Computed values

YSc3InN5 in R3m by AM05 (remark: doubtful: it includes the strain energy of another functional's geometry) -> formation enthalpy -1.66 eV atom⁻¹
C15 YAl2 by DFT (PBEsol) -> formation enthalpy -0.56 eV atom⁻¹; vs lab value: formation enthalpy -160.4 kJ/mol, or -0.5542 eV/atom (Calvet calorimetry)
HfZrO4 in R-3m by DFT (r2SCAN) (remark: doubtful: it includes the strain energy of another functional's geometry) -> formation enthalpy -3.79 eV atom⁻¹
Li2AlBZrO6 in No. 160 by DFT (PBE) -> formation enthalpy -2.49 eV atom⁻¹
KLaBiTaO6 in No. 99 by DFT (PBEsol) -> formation enthalpy -2.49 eV atom⁻¹
LiMn2S4 in Fd-3m by DFT (LDA) (remark: doubtful: it includes the strain energy of another functional's geometry) -> formation enthalpy -0.79 eV atom⁻¹
beta-quartz SiO2 by BLYP -> formation enthalpy -2.88 eV atom⁻¹; vs lab value: SiO2 (alpha quartz, P3121): formation enthalpy -910.7 kJ/mol, or -3.146 eV/atom (single crystal, 298.15 K)
MgSiAs2 in P3m1 by PBEsol+D3 -> formation enthalpy -0.12 eV atom⁻¹